Task: estimate the the RPA on the volume (on r2SCAN's orbitals) result for Cs2LiVO4 [Cmc21].
Answer: V0 (RPA) 18.66 A^3/atom
When it is measured, the volume is 19.02 Å³/atom (diffraction).

Q: What does the relaxation of a second structure type (r2SCAN) give for PbPo [Fm-3m]?
A: The DFT bandgap difference (zinc blende minus original structure) is -0.25 eV and the relative change in volume on going to the zincblende phase is 37.9 %.

Task: estimate the r2SCAN+rVV10 result for Ca3BiP [Pm-3m].
Answer: E_form -1.14 eV per atom

Q: What does DFT (r2SCAN) give for La2Al7 [P-3m1]?
A: The magnetization M is 0.00 μ_B/atom.